Computed values

Task: estimate the HSE06 result for AsIn₃Se₃ (Cm).
Answer: calculated least direct gap 0.93 eV

Task: estimate the r2SCAN+rVV10 result for CSe2 (Cmce) (no spin).
Answer: formation energy 0.70 eV per atom

Q: What does r2SCAN+rVV10 give for the (013) surface of KMg₅Pt₂ (Immm)?
A: The surface energy is 0.79 J/m².

Q: What does the study of a defect (r2SCAN, against HSE06's band edges, with one trapped carrier's self-interaction removed) give for Ti at the Si position (Ti_Si) in cubic perovskite O₃SiSr?
A: The defect's formation energy in mid-gap, under the growth that favours it is -1.25 eV.

Task: estimate the isotropic Eliashberg theory in PBEsol result for SeTeTi (P3m1).
Answer: superconducting temperature by isotropic Eliashberg theory 0.1 K

Task: estimate the r2SCAN+U result for Co₃Fe₄O₂₄P₆ (P-1).
Answer: energy of a vacancy of O in a face 4.39 eV

Task: estimate the r2SCAN+U ΔSCF, scaled to measurement result for Ba₄H₆O (P4₂/nmc).
Answer: estimated energy of Ce³⁺'s lowest 4f-5d absorption 2.51 eV

In experiments on Li2O3Zr (C2/c), the smallest direct gap is 5.5 eV (powder, UV-vis diffuse reflectance).
Task: estimate the HSE06 result for Li₂O₃Zr (C2/m).
Answer: calculated band gap 5.78 eV

Q: What does RPBE give for the (001) surface of LaMn₄Si₄Y (P4/mmm)?
A: The adsorption energy of H by RPBE is -0.23 eV, the adsorption energy of N by RPBE is -1.48 eV and the adsorption energy of H less that of N by RPBE is 1.258 eV.

Task: estimate the HSE06 result for BaW2O6 (Pnnm).
Answer: density 8.11 g/cm³ and energy above competing phases 71 meV/atom

Task: estimate the r2SCAN+rVV10 result for the (101) surface of AgGaS₄Zn₂ (I-42m).
Answer: surface energy 0.71 J/m²

Task: estimate the r2SCAN result for the (001) surface of AuMg₄O₁₆Ti₅ (P1) (remark: perhaps lowered by a distortion).
Answer: surface energy 0.92 J/m²

Task: estimate the HSE06 result for AgCuGeTe₄Zn (I-4).
Answer: formation energy -0.30 eV per atom

Q: What does r2SCAN give for the (001) surface of ZrVMo (Imma)?
A: The work function is 3.63 eV.

Q: What does r2SCAN give for wurtz-stannite Cu₂S₄SiZn?
A: The electronic permittivity behind the polarons is 6.69, the static permittivity behind the polarons is 8.8 and the mean energy of the longitudinal polar phonons is 40 meV.

Task: estimate the r2SCAN result for Ge₈NiSc₄ (Pmm2).
Answer: bulk modulus 90 GPa